| Crystal | Symmetry | Case | Functional | Remark | Result | observed |
|---|---|---|---|---|---|---|
| trigonal Sc₃Ga₅BAl₃N₁₂ | #157 | - | HSE06 | doubtful: it includes the strain energy of another functional's geometry | formation energy referenced to the P3m1 phases of ScGa₂AlN₄ and ScB₂AlN₄ -1.630 meV/atom | - |
| PdAuAg6 | P4/mmm | neutral Ag-on-Au antisite, 32-atom cell | r²SCAN | - | mean radial displacement of the defect's first coordination shell (positive outward) -0.002 Å; maximum host-atom displacement Δr_max 0.011 Å | - |
| diamond (C) | - | (111) facet, 4.1 Å slab, dangling bonds saturated with H | PET-OMat-S (machine-learned potential) | - | E_surf with the bulk solid and H₂ molecules as reference states -1.001 J m-2 | - |
| orthorhombic Al₃InAs₂Sb₂ | #42 | - | PBE | - | CBM effective mass 0.06 mₑ | - |
| rhombohedral CdTl₂In₂As₄Se | #160 | - | MACE-MPA-0+D3(BJ) (machine-learned potential) | - | bulk modulus B_0 53 GPa | - |
| rhombohedral InAlO₃ | #155 | - | r²SCAN+D3(BJ) | doubtful | harmonic mean of the directional hole effective masses 1.722 mₑ | - |
| monoclinic AlInGa₂Sb₄ | #6 | - | r²SCAN | - | formation enthalpy -0.22 eV atom⁻¹ | - |
| C16 Zr₂Fe | - | - | r²SCAN | - | lattice constant a 6.226 Å; c-axis length 5.748 Å | a = 6.385, c = 5.596 Å (Al2Cu type) |
| tetragonal Ta₂Te | #129 | - | rev-vdW-DF2 | - | volume 21.6 Å^3/atom | - |
| Rh3Si2 | P-3m1 | (0001) surface, 5.0 Å film | revPBE | - | work function 4.18 eV | - |
| TiCoNiAl | P4mm | (110) surface, 6.3 Å film | PBE | - | work function 4.36 eV | - |
| monoclinic NiPt (100) | #12 | film thickness 17.4 Å | MEAM (force field) | - | γ_surf 1.70 J m-2 | - |
| Au | Fm-3m | (001) surface, 6.2 Å film | CHGNet 0.3.0 (machine-learned potential) | - | γ_surf 0.43 J m-2 | Au (Fm-3m): mean surface energy 1.41 J/m² (near melting point) |
| AlSb | F-43m | (110) surface, 10.9 Å film | vdW-DF-C09 | - | conduction band minimum below the vacuum level 4.18 eV | electron affinity 3.65 eV (single crystal, (110) face, photoelectric threshold minus gap) |
| hexagonal WC (101̄0) | #194 | film thickness 5.1 Å | PBE | - | average nearest-neighbour interatomic distance 2.122 Å; distance between the top and bottom atomic planes of the slab 3.806 Å; separation of the closest pair of atoms 2.113 Å | - |
| 3C-SiC | F-43m | (110) surface, 7.7 Å film, hydrogen-capped | HSE06@PBE | - | conduction band minimum below the vacuum level 2.72 eV | - |
| monoclinic AuCu₃Sn₄ | #5 | neutral tin antisite on the gold site, 32-atom supercell, elemental reference states | PBE+D3(BJ) | doubtful: it includes the strain energy of another functional's geometry | formation enthalpy 1.74 eV | - |
| monoclinic SnPI | #8 | - | PBEsol | - | volume 30.3 Å^3/atom | - |
| hexagonal InTe | #194 | cadmium dopant on an indium site, 1-in-16 replacement | MACE-MPA-0+D3(BJ) (machine-learned potential) | - | substitutional energy 0.32 eV | - |
| NaBiTe2 | R-3m | Pb substituting for Bi, 1 in 7 | PBE | - | lattice constant a 4.500 Å; c-axis length 23.01 Å; mean distance between the dopant and its 6 nearest neighbours 3.240 Å; relative change in volume per atom -0.017 % | - |
| orthorhombic-I HfO₂ (001) | #61 | film thickness 15.1 Å | PBEsol | - | conduction band minimum below the vacuum level 3.86 eV | HfO2 (phase not stated): electron affinity 2.5 eV |
| trigonal TiWN | #156 | - | PBEsol | - | volume 11.9 Å^3/atom | - |
| GeTe | - | thin film exposing the (112̄0) face, roughly 8 angstroms thick | r²SCAN+rVV10 | - | theoretical E_gap 0.82 eV | - |
| trigonal ordered Cd₀.₅Zn₀.₅Se (112̄0) | #156 | film thickness 10.3 Å | HSE06@PBE | - | theoretical direct gap E_g,dir 2.395 eV | bulk Cd0.5Zn0.5Se (alloy, F-43m): band gap 2.1 eV (experimental value quoted from Adachi's 2009 compilation) |
| cubic NaBiSe₂ (001) | #227 | film thickness 12.1 Å | PBE | - | theoretical E_gap 1.48 eV | - |
| tetragonal V₂N (110) | #141 | film thickness 5.6 Å | WC | - | density of states N(E) averaged over approximately E_F ± 0.2 eV 1.047 states/eV per atom | - |
| monoclinic ordered In₀.₃₇₅Ga₀.₆₂₅As | #8 | - | r²SCAN | - | volume 24.8 Å^3/atom | - |
| hexagonal MnCoP | #189 | - | revTPSS | doubtful: it includes the strain energy of another functional's geometry | formation enthalpy -0.67 eV atom⁻¹ | - |
| hexagonal HfSi | #194 | - | PW91 | - | volume 20.1 Å^3/atom | HfSi (Pnma): volume 16.97 Å³/atom (diffraction) |
| Li4SiGeO6 | Cm | - | r²SCAN | - | CBM effective mass 0.57 mₑ | - |
| NaMnO2 | P-1 | - | PBEsol | - | lattice constant a 3.181 Å; unit-cell edge length b 5.108 Å; c-axis length 5.521 Å | - |
| MgZn3S4 | Pmm2 | P substituting for S (next to 2 Mg and 2 Zn), under +3% of biaxial strain in the (001) plane, 25% P | r²SCAN | doubtful | theoretical largest spacing between adjacent energy levels near the Fermi level 1.868 eV | Zn0.75Mg0.25S (alloy, P63mc): band gap 3.95 eV (film, 300 K, optical transmission) |